TiGe (P63/mmc, no. 194)
functional: GGA-PBEsol
basal-plane ρe-ph at 300 K: 21.81 μΩ-cm
phonon-limited resistivity along the c axis at 300 K: 15.47 μΩ-cm
λep: 0.087
300 K electron mean free path: 21.17 nm
experimental value: TiGe (Pnma): resistivity = 152.2 μΩ cm (298 K)

YTi3 (P63/mmc, no. 194), lattice fixed to that of YZr3
functional: r²SCAN
remark: doubtful
basal-plane ρe-ph at 300 K: 144.0 μΩ-cm
phonon-limited resistivity along the c axis at 300 K: 209.1 μΩ-cm
λep: 0.925
300 K electron mean free path: 1.299 nm

Cu5Sn (R32, no. 155)
functional: GGA-PBEsol
basal-plane ρe-ph at 300 K: 7.035 μΩ-cm
phonon-limited resistivity along the c axis at 300 K: 7.261 μΩ-cm
λep: 0.281
300 K electron mean free path: 15.63 nm
experimental value: Cu5Sn (phase not stated): resistivity = 27.5 μΩ cm (298 K)

ScZnGa5 (P4/mmm)
functional: r²SCAN
basal-plane ρe-ph at 300 K: 21.70 μΩ-cm
phonon-limited resistivity along the c axis at 300 K: 24.58 μΩ-cm
λep: 0.779
300 K electron mean free path: 5.737 nm

PdZn3 (P63/mmc, no. 194)
functional: GGA-PBEsol
basal-plane ρe-ph at 300 K: 8.385 μΩ-cm
phonon-limited resistivity along the c axis at 300 K: 6.022 μΩ-cm
λep: 0.397
300 K electron mean free path: 12.15 nm

Rh3In (I4/mmm, no. 139)
functional: r²SCAN
basal-plane ρe-ph at 300 K: 46.38 μΩ-cm
phonon-limited resistivity along the c axis at 300 K: 51.98 μΩ-cm
λep: 0.401
300 K electron mean free path: 7.073 nm

Zr2CS MAX phase
functional: GGA-PBEsol
basal-plane ρe-ph at 300 K: 11.22 μΩ-cm
phonon-limited resistivity along the c axis at 300 K: 19.80 μΩ-cm
λep: 0.139
300 K electron mean free path: 23.00 nm
experimental value: resistivity = 176 μΩ cm (211 MAX phase, hexagonal, ceramic, 99.2% dense, 293.15 K, four-probe)

Ta2PtAl3 (P63/mmc, no. 194), lattice fixed to that of Ta2NiAl3
functional: r²SCAN
basal-plane ρe-ph at 300 K: 24.09 μΩ-cm
phonon-limited resistivity along the c axis at 300 K: 7.614 μΩ-cm
λep: 0.126
300 K electron mean free path: 18.73 nm